Calculated properties

## O4RuTi (C2/m, no. 12)
r2SCAN meta-GGA results
ΔHf: -2.14 eV atom⁻¹

## CrP2Se6 (R3), +3% biaxial strain in the (0001) plane
PBEsol+DMFT results
max. long-lived d moment (PM state): 2.827 μ_B
highest instantaneous on-site magnetic moment of the d electrons: 3.178 μ_B

## Al6NP3As2 (Pm)
DFT (PBEsol) results
ΔHf: -0.54 eV atom⁻¹

## CrMo2NRh (P4/mmm, no. 123)
DFT (PBEsol) results
softest optical mode frequency at q = 0 (negative if unstable): -96.71 cm-1

## Al4GaNP4 (Imm2, no. 44), +2% axial strain along [001] at fixed cross-section
PBEsol+D3(BJ) results
hole effective mass mh* harmonically averaged over directions: 0.432 mₑ

## C8H18N2O4 (C2/m, no. 12), at 4.5 gigapascals
HSE06+D3(BJ) results
mean atomic volume: 6.8 A^3/atom
measured: C8H18N2O4 (C2/m) at ambient pressure: volume 8.38 Å³/atom (298 K, diffraction)

## O3SnTi (I4/m, no. 87)
DFT (PBEsol) results
ΔHf: -2.37 eV atom⁻¹

## Nb2O5 (Pmma)
DFT (PBEsol) results
mean atomic volume: 12.4 A^3/atom
measured: Nb2O5 (C2/c): volume 11.91 Å³/atom (diffraction)

## CrFe2Si3 (Cmmm, no. 65)
vdW-DF2 results
remark: doubtful: it includes the strain energy of another functional's geometry
ΔHf: 0.10 eV atom⁻¹

## Sn3Te4 (R-3m, no. 166), (0001) biaxial strain, ε = +0.75%
r2SCAN+rVV10 results
lattice parameter along the a axis: 4.229 angstrom
c-axis lattice parameter: 44.98 angstrom
ρ_calc: 6.198 g/cc
average distance from each atom to its closest neighbor: 2.947 angstrom
min. Te–1NN distance: 2.920 angstrom
longest Te–X distance (X = first-shell neighbor): 2.983 angstrom

## Ba2S6SnTi (P4mm, no. 99), (001) biaxial strain, ε = -0.8%
SevenNet-0 (machine-learned potential) results
remark: doubtful: it relaxed to a cell whose proportions differ from the given one's by over 8%
mean atomic volume: 26.7 A^3/atom

## CdCr2O6V (R3, no. 146), [11-20] axis strained uniaxially by +2%
PBEsol+DMFT results
max. long-lived d moment (PM state): 2.911 μ_B
highest instantaneous on-site magnetic moment of the d electrons: 3.057 μ_B

## AsSb2Te (R-3m, no. 166), constrained to the Bi2AsTe lattice
HSE06 hybrid DFT results
remark: doubtful
mean density of states in a window of roughly ±0.2 eV centred on EF: 0.582 states/eV per atom
mean magnitude of the group velocity on the Fermi surface: 10.16 10⁵ m/s

## Mo3Sb (Pm-3n, no. 223), (001) biaxial strain, ε = +3%
HSE06 hybrid DFT results
calculated VBM–CBM gap: 0.00 eV

## GeO4Sn (I-4, no. 82)
vdW-DF2 results
C33: 24.55 GPa
C44: 10.12 GPa
Voigt-Reuss-Hill Poisson ratio ν_VRH: 0.318
polycrystalline longitudinal sound velocity: 2.947 km/s
aggregate shear-wave velocity VS: 1.521 km/s
θD^el: 187.6 K

## MgSn2Y3 (P4/mmm, no. 123)
PET-MAD-S 1.6 (machine-learned potential) results
ΔHf: -0.55 eV atom⁻¹